compound & symmetry & case & functional & result & experiment \\
\hline
ZnGeN2 & Pna21 & on the lattice of ZnSiN2 & HSE06@PBE & calculated E_g (direct) 3.752 eV & unstrained ZnGeN2 (beta-NaFeO2-type orthorhombic, Pna21): band gap 3.4 eV (powder, UV-vis diffuse reflectance) \\
aragonite (calcium carbonate) & - & - & GLLB-SC & electron band mass 1.39 m₀ & - \\
infinite-layer CaCuO2 & - & - & GGA-PBEsol & formation energy per atom -1.9 eV/atom & - \\
SnGeTe2 & - & isolated sheet & revPBE & orientationally averaged effective hole mass (harmonic average) 0.086 m₀ & - \\